[HSE06] MgNbSb [P4/nmm]: cell volume per atom = 21.3 Å³/atom
[PBEsol] ScAlN2 [Pmc21], +1.5% uniaxial strain along [010]: cell volume per atom = 11.6 Å³/atom
[HSE06] CsKRbIrH6 [F-43m]: formation energy = -0.41 eV per atom
[r²SCAN] Hf4AlAsN2 [P-6m2]: theoretical density = 11.32 g/cm³, mean NN distance = 2.401 Å, lattice parameter along the a axis = 3.295 Å, unit-cell edge length c = 13.17 Å, mean distance between the hafnium site and the 3 closest atoms = 2.267 Å
[r²SCAN] WC-type ruthenium monoboride, (10-10) biaxial strain, ε = -2%: unit-cell edge length c = 2.788 Å, theoretical density = 9.493 g/cm³, mean NN distance = 2.150 Å, min. Ru–1NN distance = 2.150 Å, maximum distance from Ru to its first-shell neighbors = 2.166 Å, ε_zz (z normal to the (10-10) plane) = 1.352 %; vs expt.: unstrained RuB (WC type, P-6m2): a = 2.852, c = 2.855 Å
[HSE06] Ga2S2Se [I41md]: lattice parameter along the a axis = 6.925 Å, unit-cell edge length c = 10.56 Å, theoretical density = 3.705 g/cm³, mean NN distance = 2.306 Å, average distance from S to its 3 nearest neighbors = 2.329 Å
[HSE06] LiYPdSi [F-43m]: computed E_g^dir = 1.177 eV
[SevenNet-0 (machine-learned potential)] HfCrSi2C4 [P3m1] (remark: doubtful: the cell is unstable against strain in DFT): elastic stiffness c44 = 48.67 GPa, isotropic Poisson ratio (VRH) = 0.355, polycrystalline P-wave velocity = 6.898 km/s, transverse elastic wave velocity in the polycrystal = 3.272 km/s, θ_D from the mean sound velocity = 484.6 K
[HSE06] K2InF5 [P4/mmm]: computed E_g^dir = 6.777 eV
[r²SCAN] aluminium nitride, sheared by +4.5% between the [1-100] and [11-20] axes: mean NN distance = 1.879 Å, min. Al–1NN distance = 1.879 Å, maximum distance from Al to its first-shell neighbors = 1.899 Å
[PBEsol] Cu5InP [P4/mmm]: elastic stiffness c33 = 189.3 GPa, elastic stiffness c44 = 49.27 GPa, isotropic Poisson ratio (VRH) = 0.343, polycrystalline P-wave velocity = 4.921 km/s, transverse elastic wave velocity in the polycrystal = 2.407 km/s, θ_D from the mean sound velocity = 338.7 K
[HSE06] Ba3V2O8 [R-3m], -0.5% biaxial strain in the (0001) plane: computed E_g^dir = 5.662 eV, E_strained − E_unstrained = 0.307 meV/atom, average in-plane stress (σ_xx + σ_yy)/2 (tensile > 0) = -0.620 GPa; vs expt.: unstrained Ba3V2O8 (R-3m): optical gap = 3.57 eV (powder, diffuse reflectance edge)
[SOGGA] Hf2InN [R-3m]: cell volume per atom = 16.3 Å³/atom
[r²SCAN] CaZn2GaAl [I-4m2]: formation energy = -0.36 eV per atom
[PET-OMat-S+D3(BJ) (machine-learned potential)] Zr3GeO8 [P-43m]: G_H = 93.59 GPa, Hill Young's modulus E_H = 246.3 GPa, elastic stiffness c11 = 371.2 GPa, elastic stiffness c12 = 149.0 GPa, elastic stiffness c44 = 83.45 GPa, isotropic Poisson ratio (VRH) = 0.316
[HSE06] Sr2GaSi [Amm2]: computed VBM–CBM gap = 0.00 eV
[HSE12s] Ti2FeIr2PdAl2 [P-4m2], +2% biaxial strain in the (001) plane, other dimensions held: net magnetic moment μ = 0.27 μB per atom
[evGW0@r2SCAN] C4BiSbO6 [Cm]: computed VBM–CBM gap = 4.30 eV
[r²SCAN] Cu3Sn [P63/mmc]: phonon-limited basal-plane resistivity at 300 K = 7.752 μΩ-cm, c-axis resistivity due to electron-phonon scattering at 300 K = 6.540 μΩ-cm, electron-phonon mass enhancement parameter λ = 0.315, electronic mean free path at T = 300 K = 14.23 nm; vs expt.: Cu3Sn (phase not stated): resistivity = 8.93 μΩ cm (298 K)
[SevenNet-0 (machine-learned potential)] SrZn2F6 [P-31m]: cell volume per atom = 14.8 Å³/atom
[SCAN] BaRuP [P4/nmm], lattice fixed to that of SrRuP: near-Fermi-level density of states (DOS, window half-width ≈ 0.2 eV) = 0.697 states/eV per atom
[r²SCAN] gadolinium orthovanadate [P4/nbm], -1% strain applied along the [110] axis: lowest zone-centre optic mode frequency (negative when imaginary) = 104.8 cm-1
[PBEsol] MnGaGe [Fmmm]: near-Fermi-level density of states (DOS, window half-width ≈ 0.4 eV) = 0.574 states/eV per atom, spin polarisation of the electronic states near the Fermi level = -42.32 %, highest spin magnetic moment among all atomic sites = 1.728 μB; vs expt.: MnGaGe (Cu2Sb type, P4/nmm): ordered moment = 1.66 μB (for Mn, M(I) site)
[HSE06] Zr4LiCu [Cmmm]: formation energy = 0.00 eV per atom
[rVV10] W4S3Se5 [P3m1]: cell volume per atom = 20.3 Å³/atom
[PBEsol] Ti2PtAu [P4/mmm]: theoretical density = 13.09 g/cm³, mean NN distance = 2.780 Å, lattice parameter along the a axis = 3.931 Å, unit-cell edge length c = 4.003 Å, mean distance between the gold site and the 12 closest atoms = 2.797 Å
[r2SCAN50] BaSr2NiO4 [C2/c]: highest spin magnetic moment among all atomic sites = 1.750 μB
[mBEEF] Nb2Fe3Sn2 [R3m]: formation energy = -0.13 eV per atom
[rigid-ion Morse (force field)] Ba2SrZr3O9 [P63/mmc]: largest normal-mode wavenumber at the simulation cell's Brillouin-zone center = 968.9 cm-1
[mTASK] Cs2SrPb2Se2S2 [C2/m] (remark: doubtful): CBM effective mass = 0.53 m_0
[PBEsol] CaZn2GeSi [I-4m2]: cell volume per atom = 18.3 Å³/atom
[HSE06] Cs2RbPF6 [Fm-3m]: bulk modulus K = 32 GPa